Simulation summary

When W3Ag in No. 221 is calculated with EAM (force field), the minimum optical phonon frequency ω_min at the Γ point (imaginary modes negative) is 122.0 cm^-1.

Experimentally, CaS (Fm-3m) at ambient pressure has a = 5.695 Å (powder, 298 K). Experimentally, CaS (oldhamite, Fm-3m) at ambient pressure has a density of 2.58 g/cm³ (specific gravity). When rock salt calcium sulfide in No. 225 (P = 4 GPa) is calculated with DFT (PBEsol), the lattice parameter a is 5.532 Å, the D_calc is 2.831 g/cm3, the average nearest-neighbour interatomic distance is 2.766 Å, the shortest Ca nearest-neighbour distance is 2.766 Å, the longest Ca–X distance (X = first-shell neighbor) is 2.766 Å and the (V − V0)/V0 is -5.597 %.

When SrZn2Sb2 (P-3m1) is measured, the volume is 27.06 Å³/atom (diffraction). When SrZn2Sb2 in No. 164 is calculated with DFT (r2SCAN), the V/N is 27.2 A^3/atom.

As measured, In0.5Ga0.5N (alloy, wurtzite, P63mc) has a band gap of 1.75 eV (film, 295 K, optical absorption). We ran HSE06@PBE on InGaN2 in No. 115 and found that its calculated minimum direct band gap is 1.295 eV.

When ScInN2 in P-4m2 (-0.5% biaxial strain in the (001) plane) is calculated with DFT (PBEsol), the me* is 0.27 m_e.

When wurtzite BeTe in P63mc is calculated with PET-OMat-S (machine-learned potential), the V/N is 22.7 A^3/atom.

We ran PET-MAD-S 1.6 (machine-learned potential) on rock salt lanthanum monosulfide (ε_biax = +1% in the (001) plane) and found that its strain-induced change in total energy is 3.264 meV/atom and its half-trace of the in-plane stress tensor (compression negative) is 2.015 GPa.

When Zn3CdO4 in No. 221 is calculated with DFT (PBE) (remark: doubtful: the cell and its end members may not have kept one structure), the E_mix (ref. CdO and ZnO, both Fm-3m) is 87.67 meV/atom.

We ran optB88-vdW on Heusler TiRu2Al in Fm-3m and found that its D(E) averaged from about 0.2 eV below to about 0.2 eV above EF is 0.893 states/eV per atom and its average electron speed at the Fermi level is 3.357 10⁵ m/s.

We ran PW91 on Rb in Im-3m and found that its D(E) averaged from about 0.4 eV below to about 0.4 eV above EF is 0.759 states/eV per atom.

When Ti2TaWN2 in No. 99 is calculated with DFT (r2SCAN), the D(E) averaged from about 0.2 eV below to about 0.2 eV above EF is 0.787 states/eV per atom.

In the lab, HAlO2 (boehmite, orthorhombic, Cmc21) shows a highest zone-centre phonon of 3290 cm⁻¹ (powder, 300 K, FTIR). We ran PET-OMAD-S (machine-learned potential) on HAlO2 in No. 31 (remark: without LO-TO splitting) and found that its highest-frequency Γ mode without LO–TO splitting is 2052 cm^-1.